SrCaTa2O6 (Imm2, No. 44), (001) biaxial strain, ε = -1.2%
functional: r²SCAN
density of states within about 0.2 eV of the Fermi level: 0.273 states/eV per atom
energy relative to the unstrained cell: 3.517 meV/atom
mean in-plane stress, positive in tension: -3.428 GPa

FePtB (Ima2, No. 46), lattice fixed to that of FeNiB
functional: LDA
density of states within about 0.2 eV of the Fermi level: 0.778 states/eV per atom
spin polarisation near the Fermi level: -34.70 %
largest spin moment on one atom: 1.294 μB

Cu
functional: LDA
density of states within about 0.2 eV of the Fermi level: 0.279 states/eV per atom
mean Fermi velocity: 11.49 10⁵ m/s
shear modulus (Hill average): 71.49 GPa
Young's modulus (Hill average): 191.8 GPa
elastic constant C11: 248.0 GPa
elastic constant C12: 178.6 GPa
experimental value: shear modulus = 46.4 GPa (annealed), Young's modulus = 129.8 GPa (isotropic), C11 = 169.1 GPa (295 K, reviewed average of published adiabatic measurements), C12 = 125 GPa (single crystal, 0 K)

Li3Ag3PAs (P3m1, No. 156), at 20 GPa
functional: PBE
density of states within about 0.2 eV of the Fermi level: 0.083 states/eV per atom

RuTaO4 (Cmmm, No. 65), at 15 GPa
functional: LDA
density of states within about 0.2 eV of the Fermi level: 0.553 states/eV per atom

TaW6 (C2/m, No. 12), (001) biaxial strain, ε = -1.2%
functional: AM05
remark: doubtful: the k-mesh, or the interpolation on it, may be too coarse
density of states within about 0.2 eV of the Fermi level: 0.397 states/eV per atom

fluorite-type SnO2 (Fm-3m)
functional: optB88-vdW
density of states within about 0.2 eV of the Fermi level: 0.021 states/eV per atom

TiNbSi4 (F222, No. 22)
functional: r²SCAN
density of states within about 0.2 eV of the Fermi level: 0.242 states/eV per atom

TlAuBi2 (P4/mmm)
functional: PBEsol
density of states within about 0.2 eV of the Fermi level: 0.520 states/eV per atom

Fe2PtPd (Pmmm, No. 47)
functional: RPBE
density of states within about 0.2 eV of the Fermi level: 0.634 states/eV per atom
mean Fermi velocity: 4.528 10⁵ m/s
spin polarisation near the Fermi level: -47.88 %
largest spin moment on one atom: 2.971 μB

HgAlO2 (R-3m, No. 166), at 8 GPa
functional: PBEsol
density of states within about 0.2 eV of the Fermi level: 0.329 states/eV per atom
mean Fermi velocity: 3.955 10⁵ m/s

Ru
functional: PBEsol
density of states within about 0.2 eV of the Fermi level: 0.767 states/eV per atom
mean Fermi velocity: 6.984 10⁵ m/s

PdAg3 (I4/mmm, No. 139), +3% axial strain along [001] at fixed cross-section
functional: r²SCAN
density of states within about 0.2 eV of the Fermi level: 0.276 states/eV per atom
mean Fermi velocity: 10.73 10⁵ m/s

Au2Ge2Te5 (P-3m1, No. 164)
functional: PBE
remark: doubtful
density of states within about 0.2 eV of the Fermi level: 0.415 states/eV per atom

Fe2Pt2Ni3 (I4/mmm, No. 139)
functional: WC
density of states within about 0.2 eV of the Fermi level: 1.270 states/eV per atom
spin polarisation near the Fermi level: -64.79 %
largest spin moment on one atom: 2.800 μB

PbSiCSn (P3m1, No. 156)
functional: LDA
density of states within about 0.2 eV of the Fermi level: 0.311 states/eV per atom

WAsBr (P-6m2, No. 187)
functional: PBE
density of states within about 0.2 eV of the Fermi level: 0.746 states/eV per atom

TiWN2 (R-3m, No. 166)
functional: PW91
density of states within about 0.2 eV of the Fermi level: 0.547 states/eV per atom
mean Fermi velocity: 5.797 10⁵ m/s

WReSe3Te (P3m1, No. 156)
functional: PBEsol
density of states within about 0.2 eV of the Fermi level: 0.565 states/eV per atom

Rh4Ti3Al (Im-3m)
functional: LAK
density of states within about 0.2 eV of the Fermi level: 1.198 states/eV per atom

In4GaNSb4 (Cm)
functional: r²SCAN
density of states within about 0.2 eV of the Fermi level: 0.082 states/eV per atom

BaMn2P2 (P-3m1, No. 164)
functional: WC
density of states within about 0.2 eV of the Fermi level: 0.722 states/eV per atom
spin polarisation near the Fermi level: 7.00 %
largest spin moment on one atom: 1.774 μB
experimental value: BaMn2P2 (ThCr2Si2-type tetragonal, I4/mmm): ordered moment = 4.2 μB (powder, for Mn, neutron diffraction)

VWC2 (Pmm2, No. 25), biaxially strained by -4.5% in the (001) plane, cell otherwise fixed
functional: PBEsol
density of states within about 0.2 eV of the Fermi level: 0.605 states/eV per atom
mean Fermi velocity: 3.430 10⁵ m/s
energy relative to the unstrained cell: 121.5 meV/atom
mean in-plane stress, positive in tension: -49.50 GPa

Pd3Sn (P-6m2, No. 187), (0001) biaxial strain, ε = +1.2%
functional: LDA
remark: doubtful
density of states within about 0.2 eV of the Fermi level: 0.699 states/eV per atom